First-principles data

## KO3Br [R3m, rhombohedral]
PBE+D3 results
mh* (harmonic average over directions): 2.353 m_0

## Mg3Zn4O7 (magnesium zinc oxide) [R3m, rhombohedral], R3m atomic arrangement with 29% mixed pairs
rigid-ion Morse (force field) results
bulk modulus B0: 138 GPa

## HfTiO4 [Pmmm], -1.2% uniaxial strain along [100]
DFT-PBEsol results
remark: doubtful
conduction-band effective mass: 0.94 m_0

## Sr3HfTiO7 (strontium hafnium titanium oxide) [I4mm, tetragonal]
MACE-MPA-0 (machine-learned potential) results
formation enthalpy: -3.3 eV per atom

## ordered MnTe0.75Se0.25 [R-3m, rhombohedral]
DFT-PBE results
net magnetization: 0.0 μB/atom

## Mo2Ta2CN3 [P4/mmm, tetragonal], under 8 GPa
LAK results
volume: 11 A^3/atom

## ScGa2BN4 [P3m1]
MACE-MPA-0 (machine-learned potential) results
formation enthalpy: -0.6 eV per atom

## Fe9MnPtPd [Pm]
DFT-PBEsol results
crystallographic density Dx: 9.975 g/cc
⟨dNN⟩: 2.449 Å
unit cell dimension a: 5.002 Å
lattice parameter b: 4.035 Å
unit cell dimension c: 7.087 Å
conventional unit-cell parameter β: 91.08 deg

## LiNaO (lithium sodium oxide) [I4/mmm, tetragonal]
DFT-PBE results
crystallographic density Dx: 1.723 g/cc
⟨dNN⟩: 2.030 Å
unit cell dimension a: 9.721 Å
unit cell dimension c: 3.748 Å
mean Na-site bond distance (CN = 2): 2.180 Å

## Mg4Ta2S9 [P-3c1]
HSE06@PBE results
computed minimum direct band gap: 2.088 eV

## Pb2ZrTiO6 [I4mm]
vdW-DF-cx results
formation enthalpy: -2.7 eV per atom

## BiSbTe3 [R3m]
rev-vdW-DF2 results
remark: without LO-TO splitting
top zone-centre optical mode: 154 1/cm
measured: BiSbTe3 (alloy, R-3m): highest zone-centre phonon = 155.5 cm⁻¹ (Raman)

## TiGe3O8 [C2/m]
DFT-PBE results
lowest zone-center optical phonon frequency (negative if imaginary): 109.7 1/cm
orientationally averaged electronic relative permittivity εr,∞: 5.295
n∞ (orientational average): 2.301

## Nb2W2SeTe7 [Pm, monoclinic]
rev-vdW-DF2 results
electronic density of states near the Fermi level (within about 0.4 eV): 0.407 states/eV per atom

## HfGeTi2O8 [Pmm2, orthorhombic]
rVV10 results
volume: 11 A^3/atom

## CoAgCu intermetallic [Imm2, orthorhombic], under 3 GPa
PET-OMat-S (machine-learned potential) results
volume: 13 A^3/atom

## CaMgS2 [R-3m], on the lattice of SrMgS2
DFT-PBEsol results
⟨dNN⟩: 2.756 Å
mean Ca-site bond distance (CN = 6): 2.866 Å

## diopside (MgCaSi2O6)
DFT (LDA) results
volume: 11 A^3/atom
measured: volume = 10.98 Å³/atom (diffraction)

## Cr2HoSiC [Cmcm, orthorhombic]
DFT-PBE results
volume: 14 A^3/atom

## SnGeSi5C5 [Cm, monoclinic], under biaxial strain of -2% in the (001) plane
DFT-r2SCAN results
volume: 16 A^3/atom

## ordered NiSi0.75Ge0.25 [Pm, monoclinic], (010)-plane biaxial strain: -3.6%, cell clamped out of plane
DFT-PBE results
remark: doubtful
E_strained − E_unstrained: 35.94 meV atom⁻¹

## hcp Nb
PBEsol+SOC results
computed band-gap energy: 0.0 eV
measured: Nb (phase not stated): band gap = 0 eV (a metal, no gap)

## Hf3ZrO8 [P-4m2]
MACE-MPA-0 (machine-learned potential) results
formation enthalpy: -3.6 eV per atom

## YScGa2O6 (yttrium scandium gallium oxide) [P-3m1, trigonal], under biaxial strain of -3% in the (10-10) plane
CHGNet 0.3.0 (machine-learned potential) results
volume: 12 A^3/atom